DFT results

Task: estimate the PET-OMat-S (machine-learned potential) result for ilmenite-type MgGeO3 (R-3) (at 1.5 GPa).
Answer: volume 10.0 Å³/atom
In experiments on MgGeO3 (R-3) at ambient pressure, the volume is 9.67 Å³/atom (diffraction).

Q: What does PET-MAD-S 1.6+D3(BJ) (machine-learned potential) give for K2ClBr (P4/mmm) (at 1.5 GPa)?
A: The volume is 30.5 Å³/atom.

Q: What does rev-vdW-DF2 give for Re2Mo2SSe7 (P3m1) (at 4 GPa)?
A: The volume is 18.5 Å³/atom.

Task: estimate the DFT (PBEsol) result for W3MoCrN5 (P3m1) (-1% uniaxial strain along [0001]).
Answer: volume 9.6 Å³/atom

Q: What does DFT (PBEsol) give for SnHfO4 (Cmmm)?
A: The volume is 12.5 Å³/atom.

Q: What does DFT (PBEsol) give for 4H-SiC (+0.5% biaxial strain in the (0001) plane)?
A: The volume is 10.4 Å³/atom.
In experiments on unstrained SiC (27-layer polytype, R3m), the volume is 10.34 Å³/atom (diffraction).

Q: What does DFT (PBEsol) give for ZnCd2Pt (P4/mmm) (+2% uniaxial strain along [001])?
A: The volume is 17.2 Å³/atom.

Q: What does PBE+D3(BJ) give for hexagonal GaS?
A: The volume is 21.8 Å³/atom.
As measured, GaS (P63/mmc) has a volume of 21.57 Å³/atom (diffraction).

Q: What does MACE-MPA-0 (machine-learned potential) give for Na2AlBZrO6 (R3m)?
A: The volume is 13.0 Å³/atom.

Q: What does DFT (r2SCAN) give for FeZn2Si (Fm-3m) (remark: not the ground state)?
A: The volume is 13.5 Å³/atom.

Q: What does MACE-MPA-0 (machine-learned potential) give for PtNiS2 (P-3m1)?
A: The volume is 15.1 Å³/atom.

Task: estimate the DFT (PBE) result for cubic ZrPbO3.
Answer: volume 14.7 Å³/atom
In experiments on ZrPbO3 (Pbam), the volume is 14.25 Å³/atom (300 K, diffraction).